Calculated properties

1. Mn-Fe-Al compound MnFe$_2$Al [I4/mmm, #139]: LDA maximum local spin moment 2.034 μ_B
2. Pr$_2$Cr$_3$Mn$_9$P$_7$ (praseodymium chromium manganese phosphide) [P-6, #174]: PBE lattice parameter a 9.509 angstrom, c-axis length 3.630 angstrom
3. YGaAl$_2$N$_4$ (yttrium gallium aluminum nitride) [P-42m, #111], +1.8% shear strain between [110] and [001]: RPBE calculated band gap 2.01 eV
4. ordered Ge$_{2.5}$Si$_{0.5}$N$_4$ [Pm, #6]: PET-OMat-S (machine-learned potential) formation energy -0.27 eV atom⁻¹
5. ReMoSe4, sheet: PBE average distance from each atom to its closest neighbor 2.523 angstrom, vertical distance between the top and bottom atoms 3.575 angstrom, lattice parameter a 3.247 angstrom, cell length b 5.786 angstrom, average of the 6 shortest interatomic distances from the Re site 2.531 angstrom
6. hcp Li [P6$_3$/mmc, #194], +3.6% biaxial strain in the (11-20) plane: PBE+D3 min. optical phonon freq. at Γ (imag. as negative) 92.63 cm⁻¹
7. tetragonal Al2LuO6Y [I-42m]: MACE-MPA-0 (machine-learned potential) volume 10.1 A^3/atom
8. ordered Cd$_{0.5}$Zn$_{0.5}$Cl$_2$, ultrathin sheet: PBE conduction band minimum below the vacuum level 3.87 eV
9. pretulite (ScPO$_4$): r2SCAN (remark: without LO-TO splitting) highest-frequency Γ mode without LO–TO splitting 1082 cm⁻¹
10. perovskite LuCrO$_3$, at 9 GPa: PBEsol (remark: not the ground state) min. optical phonon freq. at Γ (imag. as negative) 80.70 cm⁻¹
11. TlGaS$_2$ (thallium gallium sulfide) [P3m1, #156]: MACE-MPA-0+D3(BJ) (machine-learned potential) (remark: without LO-TO splitting) highest-frequency Γ mode without LO–TO splitting 311 cm⁻¹
12. ordered ZrS$_{0.2}$Se$_{1.8}$ [P3m1, #156]: PET-OMAD-S (machine-learned potential) (remark: doubtful: it includes the strain energy of another functional's geometry) formation energy -1.37 eV atom⁻¹
13. cubic La2O3 [Ia-3]: PBEsol volume 18.0 A^3/atom; vs experiment: volume 18.62 Å³/atom (diffraction)
14. ZrWS$_4$ (zirconium tungsten sulfide) [P-6m2, #187]: GFN1-xTB (tight binding) (remark: doubtful: it relaxed to a cell whose proportions differ from the given one's by over 8%) calculated minimum direct band gap 0.424 eV
15. InBi [F-43m], +1% biaxial strain in the (110) plane: PBE (remark: doubtful) average DOS within approximately ±0.2 eV of the Fermi level 0.084 states/eV per atom
16. WMoSe6, sheet: PBEsol vacuum work function 4.93 eV